DFT-PBEsol gives Mn3Co2PtNi2 [Fmm2] (remark: doubtful) a formation energy of 0.0 eV per atom.
DFT-PBEsol gives β-FeSi2 (biaxial ε∥ = -1.5%, (100) plane) a volume of 12 Å³ per atom. Measurements on unstrained FeSi2 (Cmce) find a volume of 12.54 Å³/atom (diffraction).
hybrid DFT (HSE06) predicts that Ag2TeS [Cmc21] (remark: doubtful: it includes the strain energy of another functional's geometry) has a formation energy of -0.1 eV per atom.
PET-OMat-S (machine-learned potential) predicts that VIr2NbO8 [Cmm2] has a lowest optical phonon at the zone centre (negative if imaginary) of 145.8 cm⁻¹.
DFT-PBEsol gives Mg5Co6Al [Immm] (remark: without LO-TO splitting) a highest zone-center phonon frequency of 359 cm⁻¹.
DFT-PBEsol gives Sr2BiSbO6 [R-3] (in the Ca2BiSbO6 lattice) a mean electron effective mass of 0.48 electron masses.
HISS predicts that CdCrSi4O10 [P4/ncc] (in the MgCrSi4O10 lattice) has a largest spin moment on one atom of 3.231 μB.
MS-B86bl gives FeCo3Ni4 [Immm] a theoretical band gap of 0.0 eV.
DFT (r2SCAN) gives BiNiO3 [R-3c] a lattice constant a of 5.445 Å, a lattice constant c of 12.83 Å, a density of 9.550 g/cm³, a mean distance to the nearest neighbour of 2.019 Å and a shortest distance from Bi to another atom of 2.347 Å.
PET-OMat-S (machine-learned potential) gives Hf3Zr3PdSb2 [P-62m] (remark: without LO-TO splitting) a highest zone-center phonon frequency of 194 cm⁻¹.
DFT (r2SCAN) predicts that Bi2TeO6 [Cmce] has an onset of strong absorption (10 per μm) of 3.376 eV, a reflectance at 589 nm of 17.57 %, a refractive index at 589 nm of 2.443, an extinction coefficient at 589 nm of 0.001, a refractive index at 193 nm of 2.426 and an extinction coefficient at 193 nm of 1.361.
SevenNet-0 (machine-learned potential) predicts that BaCd4GeSi2 [P4/mmm] has an elastic constant C44 of 15.58 GPa, a Poisson's ratio (Hill average) of 0.379, a longitudinal speed of sound in a polycrystal of 3.343 km/s, a transverse speed of sound in a polycrystal of 1.477 km/s and an elastic Debye temperature of 171.8 K.
DFT (r2SCAN) predicts that Rh2Pd2SbAs [P4mm] (ε_[110] = -1%, uniaxial) has a mean transverse strain of 0.288 %.
PBEsol+DMFT predicts that TiCu2Al [P63/mmc] has a largest lasting moment of a d shell in the paramagnet of 0.159 μB, a largest instantaneous moment of a d shell of 1.669 μB and a mass enhancement of the quasiparticles of 1.154.
mBEEF predicts that V2Cu5Ni [P-4m2] has a formation energy of 0.1 eV per atom.
GW (G₀W₀@r2SCAN) predicts that Ga8TeSe4S3 [P3m1] has a theoretical smallest direct gap of 1.494 eV.